Computed values

DFT-PBEsol gives Pb2SnHgTe4 (space group P4/mmm) (+3% biaxial strain in the (110) plane) a volume of 33 Å³/atom.

DFT-PBEsol gives Ba₆SiGeO₁₀ (space group I4̄2m) (+1% isotropic strain within the (110) plane) a volume of 17 Å³/atom.

DFT-r2SCAN gives TiCoCu (space group Imma) a volume of 12 Å³/atom.

DFT-r2SCAN predicts that a nanosheet of PbO (uniaxial ΔL/L0 = +3% along the in-plane direction orthogonal to a shortest lattice vector) has an ionization potential of 4.8 eV.

DFT-PBEsol gives ScInN₂ (space group R3̄m) (+2% isotropic strain within the (112̄0) plane) a lowest optical phonon at the zone centre (negative if imaginary) of 110.7 cm⁻¹.

DFT-PBEsol predicts that Ge₂HfTiO₆ (space group Amm2) (at the lattice parameters of Sn₂HfTiO₆) has a lowest optical phonon at the zone centre (negative if imaginary) of -199.3 cm⁻¹, a mean electronic relative permittivity of 6.003 and a long-wavelength refractive index (mean over directions) of 2.450.

DFT-PBE predicts that MgZnAl₄O₈ (space group Cm) (+1.5% isotropic strain within the (001) plane) has a calculated band gap of 3.2 eV.

CHGNet 0.3.0+D3(BJ) (machine-learned potential) predicts that HfSnSe4 (space group P-3m1) (at 1.5 GPa) has a volume of 23 Å³/atom.

rev-vdW-DF2 predicts that ScBN2 (space group P-3m1) has a volume of 10 Å³/atom.

DFT (LDA) gives Ti₂SiGe (space group Pmmm) a density of states within about 0.2 eV of the Fermi level of 0.573 states/eV per atom.

DFT-PBEsol gives Sr2HfPbO6 (space group P4/mmm) an electron effective mass of 0.29 m_e.

PET-OMAD-S (machine-learned potential) gives W3MoO12 (space group I4mm) (-0.5% biaxial strain in the (001) plane) a volume of 14 Å³/atom.

DFT-r2SCAN gives MgBe2As2 (space group P-3m1) a static dielectric constant of 18.

DFT (LDA) predicts that WHfSe2Te2 (space group P-6m2) (on the lattice of WMoSe2Te2) has a density of states within about 0.2 eV of the Fermi level of 0.666 states/eV per atom.

DFT-PBE gives Gd₂O₃ (space group C2/m) a density of 8.321 g/cm³, a mean distance to the nearest neighbour of 2.325 Å, a lattice constant a of 6.487 Å, a lattice constant b of 3.742 Å, a lattice constant c of 5.960 Å and a β of the conventional cell of 90.05 °. In experiments on Gd2O3 (Ia-3), the density is 7.61 g/cm³.

DFT-r2SCAN predicts that Li3VO4 (space group Pmn21) has a calculated band gap of 4.3 eV. In the lab, Li3VO4 (Pmn21) shows an optical gap of 3.87 eV (single crystal, UV-visible transmission edge).

WC gives Ni₂CoSn (space group F4̄3m) (remark: not the ground state) a lowest optical phonon at the zone centre (negative if imaginary) of 188.6 cm⁻¹.

rigid-ion Morse (force field) predicts that SnGeO₄ (space group Cmmm) (uniaxial [100] strain of -0.8%) has a lowest optical phonon at the zone centre (negative if imaginary) of 160.3 cm⁻¹.

DFT-r2SCAN gives GdSb (space group I4/mmm) a volume of 31 Å³/atom. In the lab, GdSb (Fm-3m) shows a volume of 30.04 Å³/atom (diffraction).

PET-OMat-S (machine-learned potential) predicts that TiNbMo2 (space group Imm2) (+0.8% uniaxial strain along [100]) has a volume of 17 Å³/atom.

DFT (LDA) gives Fe₂CoMn (space group Cmcm) a density of states within about 0.2 eV of the Fermi level of 0.998 states/eV per atom.

MACE-MPA-0 (machine-learned potential) predicts that HfZr₂SnSe₈ (space group I4̄) (remark: without LO-TO splitting) has a highest zone-center phonon of 202 cm-1.

MACE-MPA-0+D3(BJ) (machine-learned potential) predicts that ZnSnO₂ (space group P4mm) has a volume of 17 Å³/atom.

DFT-PBEsol predicts that Fe₃Ni₃O₈ (space group Imm2) (remark: doubtful) has a volume of 9 Å³/atom.

DFT (LDA) predicts that PtCd₂Zn (space group P4/mmm) (+2% strain along the [001] axis, no transverse cell relaxation) has a density of states within about 0.2 eV of the Fermi level of 0.344 states/eV per atom, a mean Fermi velocity of 9.635 10⁵ m/s and a uniaxial stress, positive in tension of 3.264 GPa.

vdW-DF-C09 predicts that GaN (space group P6̄m2) (remark: doubtful: it relaxed to a cell whose proportions differ from the given one's by over 8%) has a lowest optical phonon at the zone centre (negative if imaginary) of -182.5 cm⁻¹.

DFT-r2SCAN predicts that perovskite CsCdF₃ (remark: doubtful) has a hole mass (harmonic mean over directions) of 1.084 m_e.

revPBE+D3(BJ) predicts that GeSiO4 (space group I41md) has a calculated smallest direct gap of 2.938 eV.

HSE06@PBE gives Cs₂Se (space group P2₁/c) a calculated band gap of 2.7 eV.

DFT-PBEsol predicts that B2 NiAl (space group Pm3̄m) has a lattice constant a of 2.863 Å, a density of 6.064 g/cm³, a mean distance to the nearest neighbour of 2.479 Å, a shortest distance from Al to its first shell of neighbours of 2.479 Å and a longest distance from Al to its first shell of neighbours of 2.479 Å. Experiment gives it a = 2.882 Å (B2) and a density of 5.86 g/cm³.

DFT-PBE gives GaAlN₂O₈ (space group C2) a calculated smallest direct gap of 4.239 eV.

rev-vdW-DF2 predicts that SnPtSe₄ (space group P2/m) (-0.5% isotropic strain within the (100) plane) has a volume of 23 Å³/atom.